{"formula": "Cu2O", "sg": "Pn-3m", "xc": "AM05", "elastic tensor component C11 [GPa]": 124.6, "elastic tensor component C12 [GPa]": 120.0, "elastic tensor component C44 [GPa]": -6.93, "lab value": "C11 = 121 GPa, C12 = 105 GPa (cuprite, simple cubic, quoted earlier experiment), C44 = 12.1 GPa (pulse-echo)"}
{"formula": "elemental iron", "sg": "Fm-3m", "xc": "DFT (r2SCAN)", "remark": "doubtful", "elastic tensor component C11 [GPa]": 91.28, "elastic tensor component C12 [GPa]": 192.4, "elastic tensor component C44 [GPa]": 65.87, "max. atomic spin moment ms [μB]": 2.877, "lab value": "Fe (γ (fcc)): ordered moment = 0.7 μB (for Fe, precipitates in fcc copper, 1.5-4.6 K, neutron diffraction)"}